Calculated properties

compound, space group, case, theory, remark, result, measured
FrScSe2, No. 194, "As_Se, 1 of 16 replaced", DFT (r2SCAN), -, a-axis lattice constant 4.083 angstrom; c-axis length 16.74 angstrom; average distance from the dopant site to its 3 nearest neighbors 2.742 angstrom; volumetric strain based on volume per atom 0.429 %, -
Ba2LaRuO6, No. 2, -, DFT (PBEsol), not the ground state, maximum local spin moment 1.666 Bohr magnetons, "ordered moment 1.96 μB (powder, for Ru, neutron diffraction)"
CuAgAl2Te4, No. 82, -, DFT (r2SCAN), -, Debye temperature (elastic) 221.5 K, -
Sr2TiO3F2(100), No. 129, 3.8 Å slab, hybrid DFT (HSE06), -, nearest-neighbor distance averaged over all atoms 2.108 angstrom; slab thickness d between the centres of the outermost atoms 5.536 angstrom; shortest interatomic distance 1.746 angstrom, -
Al5P3Sb2, Imm2, -, PET-OMAD-S (machine-learned potential), without LO-TO splitting, top zone-centre optical mode 421 cm^-1, -
Pu2Ni2In(100), No. 127, 10.6 Å slab, DFT (r2SCAN), not the ground state, electronic density of states near the Fermi level (within about 0.2 eV) 1.286 states/eV per atom; spin polarisation near the Fermi level 58.85 %; maximum local spin moment 5.352 Bohr magnetons, -
CaCuAl, -, "(100) surface slab, ≈14-Å-thick layer with the outermost Cu substituted by Pt, indices in the ordered crystal's lattice basis", DFT (LDA), -, WF 3.84 eV, -
Rb3O4F, I4/mmm, "(100) surface, 6.1 Å film", r2SCAN+D3(BJ), doubtful: it includes the strain energy of another functional's geometry, surface energy per unit area 0.42 J/m^2, -
Zr6RuTe2, No. 157, "Cl_Te, 1 of 6 replaced", rev-vdW-DF2, doubtful: it includes the strain energy of another functional's geometry, ΔE_sub 1.09 eV, -
NiVO4(001), No. 12, 12.0 Å slab, DFT (r2SCAN), doubtful, surface energy per unit area 0.45 J/m^2, -
In3Te4, No. 166, "I_Te (3-fold site), 1 of 16 replaced", optB86b-vdW, -, electronic density of states near the Fermi level (within about 0.4 eV) 0.261 states/eV per atom, -
AgSe2O5, No. 2, "neutral V_Se (site 2 of 2), supercell size: 32 atoms", sX-LDA, "doubtful: the cells may be in different spin or electronic states, so their differences needn't come from the stated change", theoretical largest gap near EF 1.486 eV; theoretical highest occupied to lowest unoccupied eigenvalue gap 0.779 eV, -